Simulation summary

With r2SCAN meta-GGA, we obtain for Pd3Ag6Au2 in P-1 an orbital-resolved DOS at EF for Pd 4d (eV⁻¹ per Pd atom) of 0.27, an orbital-resolved DOS at EF for Ag 4d (eV⁻¹ per Ag atom) of 0.041 and an orbital-resolved DOS at EF for Au 5d (eV⁻¹ per Au atom) of 0.073. With r2SCAN meta-GGA, we obtain for BaSr6Ca in Pm-3 a single-crystal elastic constant C11 of 30.8 GPa, a single-crystal elastic constant C12 of 1.6 GPa and a single-crystal elastic constant C44 of 3.5 GPa. Calculations on niobium arsenide (NbAs) in P63/mmc with r2SCAN meta-GGA (remark: metallic, and in good metals electrons carry most of the heat) yield a Pugh's ductility index (B/G) of 1.93, a longitudinal elastic wave velocity (vl) of 5.95 km/s, a S-wave velocity VS of 3.30 km/s, a mean acoustic wave velocity of 3.67 km/s, a characteristic Debye temperature Θ of 421 K and a lower limit of lattice thermal conductivity of 1.0 W/mK. When NbAs (Weyl semimetal phase, I41md) is measured, the Debye temperature is 450 K (single crystal, calorimetric, thermal relaxation calorimetry). Calculations on BaRhN in P42/mmc with r2SCAN meta-GGA yield an incompressibility of 99 GPa. With r2SCAN meta-GGA, we obtain for Sr2Cu5Au12 in R-3m an abs. cross section per particle volume (small sphere in water, 400–700 nm) of 27 μm²/μm³ and an abs. cross section per particle volume (small sphere in water, 700–1350 nm) of 3.4 μm²/μm³. Calculations on InMo3Se3 in P63/m with r2SCAN meta-GGA yield a centre of gravity of the occupied Se 4p states with respect to the Fermi energy of -4.03 eV. Calculations on LiTlPuCl5 in C2/c with HSE06 hybrid DFT yield a calculated energy gap of 3.51 eV. With r2SCAN meta-GGA, we obtain for Pd2AsSe3 in C2/m a reflectivity for light of wavelength 450 nm of 63 %, a reflectivity for light of wavelength 550 nm of 65 %, a reflectivity for light of wavelength 633 nm of 65 % and a reflectivity for light of wavelength 650 nm of 65 %. Calculations on C7H8O in P21 with r²SCAN+rVV10 yield an average QTAIM atomic volume of C of 10.8 Å³, an average QTAIM atomic volume of H of 6.1 Å³ and an average QTAIM atomic volume of O of 15.7 Å³. With r2SCAN meta-GGA, we obtain for BaCuAsF in P4/nmm an As 4p PDOS per atom integrated over occupied states of 4.3, a centre of gravity of the occupied As 4p states with respect to the Fermi energy of -2.69 eV, a F 2p PDOS per atom integrated over occupied states of 5.7 and a centre of gravity of the occupied F 2p states with respect to the Fermi energy of -5.63 eV. Calculations on Ce2HfNbN5 in Cmc21 with r2SCAN meta-GGA yield an orbital-resolved DOS at EF for Ce 5d (eV⁻¹ per Ce atom) of 0.084, an orbital-resolved DOS at EF for Ce 4f (eV⁻¹ per Ce atom) of 0.61, an orbital-resolved DOS at EF for Hf 5d (eV⁻¹ per Hf atom) of 0.073, an orbital-resolved DOS at EF for Nb 4d (eV⁻¹ per Nb atom) of 0.099 and an orbital-resolved DOS at EF for N 2p (eV⁻¹ per N atom) of 0.013. With HSE06 hybrid DFT, we obtain for Mg3Se2S in Immm a calculated energy gap of 2.89 eV. Calculations on La2AgP2O in C2/m with r2SCAN meta-GGA yield an electron m* at 17° relative to the a–b plane normal of 0.24 m_0, a me* along b of 0.51 m_0 and a conduction-band effective mass at 17° from the a axis of 2.1 m_0. Calculations on Y3Pd2Pt in P21/m with r2SCAN meta-GGA yield a D(EF) of 0.60 per eV per atom. Calculations on Cs2PbNp3S8 in R3m with r²SCAN+rVV10 yield an average QTAIM charge of Cs of 0.83 e, an average QTAIM charge of Pb of 0.97 e, an average QTAIM charge of Np of 2.05 e and an average QTAIM charge of S of -1.10 e. Calculations on LiNpO2(AsO4) in P-1 with r²SCAN+U yield an average QTAIM atomic volume of Li of 3.4 Å³, an average QTAIM atomic volume of Np of 14.9 Å³, an average QTAIM atomic volume of As of 7.7 Å³ and an average QTAIM atomic volume of O of 16.8 Å³. With r²SCAN+U+rVV10, we obtain for CoICl in Pna21 a density of states effective mass for electrons of 6.3 m_0, an effective density of states in the conduction band at 300 K of 3.9e+20 cm^-3, a gap to the next-higher conduction band in the same spin channel of 0.00 eV, a hole effective mass mh* of 2.9 m_0, a density of states effective mass of holes of 3.6 m_0 and an effective density of states for holes at T = 300 K of 1.7e+20 cm^-3. With r2SCAN meta-GGA, we obtain for Zr2Ir2Au in P4/mbm an electric field gradient Vzz at Zr of 7.78 ×10²¹ V/m², a Zr quadrupolar asymmetry parameter ηQ of 0.47, a magnitude of e²qQ/h at the Zr site of 33.1 MHz and a highest-frequency Zr NQR line of 9.56 MHz. Calculations on La2Y in P-3m1 with r2SCAN meta-GGA yield a m(Y) of 0.55 μ_B. With r²SCAN+rVV10, we obtain for NiTeS in P3m1 an average QTAIM charge of Ni of 0.36 e, an average QTAIM charge of Te of 0.26 e and an average QTAIM charge of S of -0.61 e. Calculations on NaBa2YTe4 in P2/m with r²SCAN+rVV10 yield an enthalpy of formation of -1.78 eV per atom. With r2SCAN meta-GGA, we obtain for ZnMnSe2 in P3m1 a Weiss constant θ of -498 K. With r²SCAN+rVV10, we obtain for Na2TlSbCl6 in R3 a calculated energy gap of 3.55 eV. With r2SCAN meta-GGA, we obtain for SrBe2(PO4)2 in P21/c a ∂Eg/∂p of 71.7 meV/GPa, a calculated volume deformation potential of the band gap aV of -5.79 eV, a calculated dE_g^dir/d ln V of -5.51 eV and a bulk modulus of 80.7 GPa.